1. MoRu2IrAl2 (space group I4mm): DFT-HSE06 volume 14 A^3/atom
2. Hf2Zr2CN3 (space group Pmm2): DFT-PBEsol formation energy from the elements -1.7 eV/atom
3. Ga6Se5S (space group P3m1), at 1.5 GPa: rVV10 volume 24 A^3/atom
4. VNi6Cd (space group P4/mmm): DFT-r2SCAN wavenumber of the lowest-lying optical phonon at the Brillouin zone centre (negative if imaginary) 115.6 1/cm
5. Ce2TeH4 (space group R-3m): DFT-PBEsol volume 15 A^3/atom
6. ZrNbMoN3 (space group P-3m1): optB86b-vdW N(E) within ~0.4 eV of EF 0.420 states/eV per atom
7. TiTa2Mo (space group P4/mmm): DFT-PBEsol volume 17 A^3/atom
8. CsBeP (space group P-6m2): PET-MAD-S 1.6 (machine-learned potential) volume 24 A^3/atom
9. HfCuSi2 (space group P4/nmm), -1.2% biaxial strain in the (001) plane: optB88-vdW N(E) within ~0.2 eV of EF 0.375 states/eV per atom
10. MnCo2Ge (space group Fm-3m), at 5 GPa: PBEsol+DMFT maximum dynamically screened moment of a d shell in the paramagnetic state 3.359 μ_B, largest instantaneous d-shell magnetic moment 3.546 μ_B
11. TeSe2 (space group P4_12_12): DFT-r2SCAN theoretical band gap Eg 0.8 eV
12. CsIO3 (space group R3m): DFT-PBEsol theoretical band gap Eg 2.8 eV [measured: band gap = 4.2 eV (powder)]